Q: What does DFT-r2SCAN give for GaMgLi<sub>2</sub> [Fm-3m, #225]?
A: The density is 2.74 g/cm3, the energy relative to the most stable decomposition products is 45 meV per atom, the cohesive energy (E<sub>coh</sub>) is 2.13 eV atom⁻¹ and the D(E<sub>F</sub>) is 0.29 per eV per atom.

Experimentally, MnAsO4 (P21/c) has a volume of 11.89 Å³/atom (293 K, diffraction).
Task: estimate the the learned potential PET-OMATPES, at its own relaxed structure and not DFT's result for MnAsO<sub>4</sub> [I4<sub>1</sub>md, #109].
Answer: volume after relaxation with a machine learning potential 9.65 Å³/atom, ML-potential energy of formation for structures optimised with the same potential -1.599 eV atom⁻¹ and MLIP energy above competing phases (MLIP-relaxed structures) 62 meV per atom